Computed values

Crystal	Space group	System	observed	Method	Remark	Result
PbCl₂	Fm3̄m	-	PbCl2 (orthorhombic, Pnma): band gap = 4.88 eV (298 K)	GW (G₀W₀@PBEsol)	-	computed energy gap 4.56 eV
MgGeN₂	P3m1	-	-	GGA-PBEsol	-	atomic volume 12.0 Å³/atom
NaIn	Fd3̄m	biaxial ε_∥ = -1.2%, (001) plane	-	GGA-PBEsol	-	ρ(300 K) 25.0 micro-ohm cm
GeSi₃	P4̄m2	biaxial ε_∥ = +2.4%, (110) plane	-	Tersoff (force field)	-	atomic volume 21.2 Å³/atom
L12 TiPd₃	Pm3̄m	uniaxial strain ∥ [001]: +0.8%	unstrained TiPd3 (Pm-3m): volume = 13.94 Å³/atom (diffraction)	GGA-PBEsol	-	atomic volume 14.5 Å³/atom
BaAlGeH	P3m1	biaxial ε_∥ = +1%, (0001) plane	-	CHGNet 0.3.0+D3(BJ) (machine-learned potential)	-	E(ε) − E(0) 0.948 meV atom⁻¹; mean in-plane stress (negative in compression) 0.687 GPa
TiVC₂	P4̄m2	using the TiSiC₂ cell parameters	-	GGA-PBE	-	DOS within ~0.2 eV of E_F 0.467 states/eV per atom; Fermi-surface average of v_F 3.906 10⁵ m/s
L12 YPt₃	Pm3̄m	-	volume = 16.93 Å³/atom (diffraction)	rev-vdW-DF2	-	atomic volume 17.1 Å³/atom
Li₃In₂	R3̄m	[11̄00]–[0001] shear strain: +3%	-	GGA-PBEsol	-	DOS within ~0.2 eV of E_F 0.209 states/eV per atom; Drude plasma energy ħω_p averaged over directions 5.498 eV; direction-averaged ρλ 16.33 10⁻¹⁶ Ω m²; E(ε) − E(0) 1.028 meV atom⁻¹; shear stress σ_s 0.593 GPa
CaAl₂C₂	P3̄m1	-	-	SevenNet-l3i5 (machine-learned potential)	without LO-TO splitting	ω_max(Γ) 551 cm-1
half-Heusler YNiSb	-	biaxial ε_∥ = +2.4%, (001) plane	-	GGA-PBE	-	computed direct gap E_g,dir 0.996 eV
GaAl₂As₃	I4̄m2	-	-	HSE06	-	computed energy gap 2.08 eV
Cr3Si-type V₃Co	-	using the V₃Ir cell parameters	-	GGA-PBEsol	without LO-TO splitting	ω_max(Γ) 332 cm-1
B4P3N	P-43m	-	-	GFN1-xTB (tight binding)	-	atomic volume 10.3 Å³/atom
ZrTiN₂	P6̄m2	-	-	r²SCAN	-	lowest optical phonon frequency at Γ (imaginary shown as negative) 205.2 cm-1; e-ph resistivity at 300 K (I ∥ ab) 31.13 micro-ohm cm; c-axis resistivity due to electron-phonon scattering at 300 K 12.30 micro-ohm cm; electron-phonon coupling strength λ 0.388; electron mean free path (EMFP) at 300 K 7.859 nm
PbCdSe₂	R3̄m	-	-	GGA-PBEsol	doubtful	static dielectric constant 65.1